First-principles data

a Pourbaix diagram (r2SCAN, with tabulated energies of ions and oxides) run on MnBe4Al (F-43m, cubic), pH: 7 finished: Gibbs free energy relative to the stable Pourbaix phases at 1.23 V and pH 7 = 6.01 eV atom⁻¹, atomic fraction lost to dissolution or gas evolution at pH 7 and 1.23 V (excluding O and H) = 0.00 %, Pilling–Bedworth ratio for the O-containing solids formed at pH 7 and 1.23 V = 1.8